Compound & Space group & Case & Method & Remark & Result & observed \\
\hline
ordered Ge0.25Si0.75 & Cm & - & PBEsol & - & unit-cell parameter a 20.18 angstrom; cell length b 3.891 angstrom; length of lattice vector c 6.728 angstrom; mass per unit volume 3.136 g/cm^3; mean nearest-neighbour (NN) spacing 2.366 angstrom; lattice angle β of the conventional cell 109.4 ° & - \\
ordered Mg0.2Zn0.8O & R3m & under 20 GPa & PBEsol & - & hole effective mass (harmonic mean over directions) 0.626 m_e & - \\
ordered MnGa0.5Al0.5Pb & P4mm & - & WC & doubtful: it includes the strain energy of another functional's geometry & E_f 0.2 eV atom⁻¹ & - \\
TiWO5 & Pm & - & PET-OMat-S (machine-learned potential) & without LO-TO splitting & maximum zone-center phonon frequency (no LO-TO splitting) 805 cm^-1 & - \\
CePdGa6 & P4/mmm & - & r²SCAN & - & unit-cell parameter a 4.346 angstrom; length of lattice vector c 7.806 angstrom; mass per unit volume 7.489 g/cm^3; mean nearest-neighbour (NN) spacing 2.602 angstrom; minimum first-shell distance around Pd 2.560 angstrom; d_max from Pd to its first coordination shell 2.560 angstrom & a = 4.35, c = 7.922 Å (single crystal, single-crystal X-ray diffraction) \\
Li8GeO6 & P63cm & uniaxial [1-100] strain of +1% & PBE & - & electron effective mass m* 0.62 m_e & - \\
AgCuCd & Imma & uniaxial [001] strain of +1.5%, laterally clamped & PBEsol & - & N(E) within ~0.2 eV of E_F 0.348 states/eV per atom; energy relative to the unstrained structure 1.346 meV/atom; σ (uniaxial, tension positive) 1.851 GPa & - \\
Si3CGe2 & Imm2 & (001) plane strained biaxially by +4.5% & PBE+SOC & - & N(E) within ~0.2 eV of E_F 0.080 states/eV per atom & - \\
magnesium aluminium oxide (MgAl2O4) & Imma & - & PET-OMat-S (machine-learned potential) & without LO-TO splitting & maximum zone-center phonon frequency (no LO-TO splitting) 738 cm^-1 & MgAl2O4 (cubic spinel, Fd-3m): highest zone-centre phonon 782 cm⁻¹ (single crystal, Raman spectroscopy) \\
Mn6IrPd & P-6m2 & - & LDA (VWN) & - & N(E) within ~0.2 eV of E_F 0.757 states/eV per atom & - \\
InGaAl6N8 & Pm & -1.2% uniaxial strain along [010] & PBEsol & - & unit-cell parameter a 5.519 angstrom; cell length b 3.127 angstrom; length of lattice vector c 10.27 angstrom; mass per unit volume 4.294 g/cm^3; mean nearest-neighbour (NN) spacing 1.902 angstrom; minimum first-shell distance around N 1.835 angstrom & - \\
β-Si3N4 & P63/m & - & PBEsol & - & hole effective mass (harmonic mean over directions) 0.977 m_e & - \\
Hf4S7Se & P3m1 & - & PBE+D3(BJ) & - & mass per unit volume 6.440 g/cm^3; mean nearest-neighbour (NN) spacing 2.547 angstrom; unit-cell parameter a 3.614 angstrom; length of lattice vector c 23.20 angstrom; ⟨d⟩ from the Hf site to its 6 NNs 2.552 angstrom & - \\
Ni2Cu3Al2 & R3m & (0001) plane strained biaxially by -1% & PET-OMat-S (machine-learned potential) & - & energy relative to the unstrained structure 1.892 meV/atom; mean biaxial stress (tension positive) -2.487 GPa & - \\
Li3Au & Fm-3m & - & revPBE+D3(BJ) & - & B_0 47 GPa & - \\
BiSbTe3 & R3m & - & PET-OMAD-S+D3(BJ) (machine-learned potential) & - & mean atomic volume 31 A^3/atom & - \\